compound	space group	system	theory	remark	result	lab value
Bi₂O₂Se	#139	-	MS2	-	atomic volume 18.3 Å3/atom	volume 18.49 Å³/atom (diffraction)
GdIn3	Pm-3m	-	PBE0	-	formation enthalpy -0.51 eV/atom	-
TiAu₂	#139	-	HSE06	in its own antiferromagnetic order	net spin moment 0.00 μ_B/atom	-
NaCaB₅O₆(OH)₆·5H₂O	#2	-	vdW-DF-cx	-	formation enthalpy -1.67 eV/atom	-
Ru2VSi	Fm-3m	-	LDA	-	calculated energy gap 0.00 eV	-
skutterudite CoAs₃	-	on the r2SCAN structure	CAM-B3LYP	-	calculated direct gap E_g^dir 2.85 eV	band gap 0.18 eV (skutterudite, polycrystal, hot-pressed, resistivity)
(NH4)6Sb4(SO4)3F12	P3	-	r2SCAN+D4	-	cell parameter a 16.861 Å; unit cell dimension c 7.467 Å	a = 16.993, c = 7.514 Å (trigonal, single crystal, 153 K, X-ray diffraction)
wurtzite-stannite Cu₂CdGeS₄	-	on the r2SCAN structure	HSE06 with spin-orbit coupling	-	calculated energy gap 1.67 eV	band gap 2.0 eV (wurtz-stannite, 300 K, average or recommended value)
A15 Ti3Ir	Pm-3n	-	revPBE	-	atomic volume 16.0 Å3/atom	volume 15.71 Å³/atom (diffraction)
magnesite (MgCO₃)	-	-	HSEsol	-	cell parameter a 4.607 Å; unit cell dimension c 14.846 Å	a = 4.633, c = 15.016 Å (magnesite, synthetic)
Nb	#229	-	vdW-DF2	-	cell parameter a 3.379 Å	a = 3.3 Å (body-centred cubic, 300 K, X-ray diffraction)
LiYF4	I41/a	-	rVV10	-	formation enthalpy -3.93 eV/atom	-
inyoite (CaB₃O₃(OH)₅·4H₂O)	-	-	rVV10	-	aggregate shear modulus 15.8 GPa; orientation-averaged Young's modulus 41.5 GPa; polycrystalline Poisson's ratio ν 0.312; elastic stiffness constant C11 65.5 GPa; elastic stiffness constant C12 23.5 GPa; elastic stiffness constant C13 22.3 GPa	-
MgB₄	#62	-	r2SCAN0	-	formation enthalpy -0.18 eV/atom	formation enthalpy -73.67 kJ/mol (calorimetry)
diamond cubic Si	#227	-	PBE	-	K_0 89 GPa	bulk modulus 97.9 GPa (diamond anvil XRD)
BaGa₄Se₇	#7	-	LAK	-	formation enthalpy -1.03 eV/atom	-